Simulation summary

Measurements on Mo (Im-3m) find a volume of 15.58 Å³/atom (diffraction). Calculations on A15 Mo with PET-OMat-S (machine-learned potential) yield a cell volume per atom of 16 Å³ per atom. When unstrained LaTaO4 (Cmc21) is measured, the volume is 13.72 Å³/atom (diffraction). With SevenNet-0+D3(BJ) (machine-learned potential), we obtain for LaTaO4 (Cmc21) (-1.5% uniaxial strain along [100]) a cell volume per atom of 14 Å³ per atom. In the lab, unstrained NaSbS2 (P-1) shows a volume of 23.95 Å³/atom (diffraction). Calculations on NaSbS2 (C2/m) (+1.5% isotropic strain within the (001) plane) with PET-OMAD-S (machine-learned potential) yield a cell volume per atom of 23 Å³ per atom. Calculations on BaPdZn3 (Pm-3m) with GGA-PBEsol yield a cell volume per atom of 23 Å³ per atom.